First-principles data

compound  space group  case  expt.  method  remark  result
Nb2TiWO8  Cm  -  -  PET-OMat-S (machine-learned potential)  doubtful: it relaxed to a cell whose proportions differ from the given one's by over 8%  volume 14.0 Å³ per atom
ordered AgTa0.5Nb0.5O3  C2/c  -  -  MACE-MPA-0 (machine-learned potential)  -  heat of formation -2.05 eV per atom
YNi3GaBi  P-6m2  -  -  DFT-PBE  doubtful: it includes the strain energy of another functional's geometry  heat of formation -0.14 eV per atom
BaSc2ZrS4  C2/m  -  -  MACE-MPA-0 (machine-learned potential)  -  Hill shear modulus 34.45 GPa; Hill Young's modulus EH 86.40 GPa
Na3PBr6  Fm-3m  at 1 GPa  -  PET-OMAD-S (machine-learned potential)  -  volume 28.9 Å³ per atom
PbSi4C3Ge2  R3m  -  -  rev-vdW-DF2  -  volume 15.3 Å³ per atom
NbFeCo3Cu3  P-4m2  -3.6% strain applied along the [001] axis  -  DFT-PBEsol  -  density of electronic states g(E) within roughly 0.2 eV on either side of the Fermi level 0.605 states/eV per atom; spin polarization around the Fermi energy -69.46 %; max. atomic spin moment ms 2.797 μ_B; strain energy Es 7.317 meV per atom; stress along the uniaxial loading direction (positive for tension) -5.191 GPa
SnS  -  ultrathin sheet, +3.2% uniaxial strain along the shortest lattice vector, other dimensions fixed  -  DFT-PBEsol  -  lowest zone-center optical phonon frequency (negative if imaginary) 34.42 1/cm
InAlNAs  Pmm2  -  -  DFT-r2SCAN  -  density of electronic states g(E) within roughly 0.2 eV on either side of the Fermi level 0.219 states/eV per atom; Fermi velocity averaged over the Fermi surface 6.645 10⁵ m/s
SrTiO3  R3m  on the lattice of BaTiO3  unstrained SrTiO3 (cubic perovskite): smallest direct gap = 3.75 eV (Γ-Γ)  GW (G0W0 from PBE)  -  calculated minimum direct energy gap 4.591 eV
ordered Sn0.125Si0.375Ge0.5  R3m  biaxial ε∥ = -1.5%, (0001) plane  -  DFT-PBE  -  lattice constant a 4.001 angstrom; lattice constant c 40.22 angstrom; ρ_calc 4.409 g/cm3; average nearest-neighbor distance 2.439 angstrom; shortest Sn–X distance (X in the first shell) 2.561 angstrom; longest Sn–neighbour distance in the first coordination sphere 2.673 angstrom
TiSiC2  P3m1  +4.5% strain applied along the [1-100] axis  -  DFT-PBE  -  volume 12.1 Å³ per atom
NbTi3C4  Pmmm  biaxial ε∥ = +1.2%, (001) plane  -  GFN1-xTB (tight binding)  -  volume 9.5 Å³ per atom
ordered SnS1.25Se0.75  R3m  biaxial ε∥ = +1.6%, (0001) plane  -  DFT (LDA)  -  strain energy Es 3.559 meV per atom; average in-plane stress (σxx + σyy)/2 (tensile > 0) 1.510 GPa
SnCdGe2N4  Cm  -  -  vdW-DF  doubtful: the gap is so narrow that the bands may be inverted  directionally averaged hole effective mass (harmonic mean) 0.855 m_0
rh-In2O3  -  biaxial ε∥ = +1%, (11-20) plane  unstrained In2O3 (R-3c): volume = 12.61 Å³/atom (diffraction)  PBE+D3(BJ)  -  volume 13.4 Å³ per atom